TaBeAlSi (I-4m2, tetragonal)
functional: r2SCAN
computed band gap: 0.0 eV

La3NpO8 (Cmc21, orthorhombic)
functional: r2SCAN
computed band gap: 1.2 eV

LiAlF4 (F-43m, cubic)
functional: r2SCAN
computed band gap: 8.2 eV

half-Heusler ZrIrSb
functional: HSE06
computed band gap: 2.1 eV
experiment: optical gap 1.9 eV (diffuse reflectance)